How well do first-principles methods describe Cs2SnI6 (Fm-3m)?

Mean speed of sound
- lab: 1.158 km/s
- calculated, r2SCAN+rVV10: 1.37 km/s

Lattice constant a
- lab: 11.534 Å (10 K, time-of-flight neutron powder diffraction)
- lab: 11.642 Å (cubic K2PtCl6 type, 300 K, powder XRD)
- calculated, r2SCANh: 11.82 Å
- calculated, revPBE: 12.62 Å
- calculated, PBE+D3: 11.64 Å
- calculated, vdW-DF-cx: 11.56 Å
- calculated, BLYP: 12.57 Å
- calculated, r²SCAN: 11.84 Å
- calculated, GGA-PBE: 12.05 Å
- calculated, GGA-PBEsol: 11.55 Å
- calculated, HSE06: 11.95 Å
- calculated, AM05: 11.94 Å
- calculated, HSEsol: 11.62 Å
- calculated, PBE0: 11.94 Å
- calculated, optB88-vdW: 11.66 Å
- calculated, LDA: 11.28 Å

Volume
- lab: 43.67 Å³/atom (293 K, diffraction)
- calculated, PET-MAD-S 1.6+D3(BJ) (machine-learned potential): 43.03 Å³/atom
- calculated, PET-OMat-S (machine-learned potential): 48.71 Å³/atom
- calculated, WC: 40.91 Å³/atom
- calculated, MACE-MPA-0+D3(BJ) (machine-learned potential): 44.28 Å³/atom
- calculated, LDA: 40.09 Å³/atom
- calculated, r²SCAN: 46.1 Å³/atom
- calculated, MACE-MPA-0 (machine-learned potential): 48.21 Å³/atom
- calculated, vdW-DF-cx: 42.86 Å³/atom
- calculated, vdW-DF3-opt2: 42.86 Å³/atom
- calculated, GGA-PBEsol: 42.87 Å³/atom
- calculated, HSE06: 47.42 Å³/atom
- calculated, PBE0: 47.29 Å³/atom
- calculated, r2SCAN+rVV10: 43.51 Å³/atom
- calculated, GGA-PBE: 48.52 Å³/atom